| Formula | Space group | Case | Functional | Remark | Result | experiment |
|---|---|---|---|---|---|---|
| B20 cobalt monosilicide | P213 | - | MACE-MPA-0+D3(BJ) (machine-learned potential) | without LO-TO splitting | top zone-centre optical mode 441 cm^-1 | highest zone-centre phonon 420 cm⁻¹ (single crystal, infrared reflectivity) |
| rock-salt titanium mononitride | - | +1.5% [110] uniaxial strain, lateral dimensions fixed | DFT (PBEsol) | - | ⟨dNN⟩ 2.103 Å; distance from nitrogen to the closest atom in its first coordination shell 2.103 Å; longest N bond length in the first coordination shell 2.119 Å | - |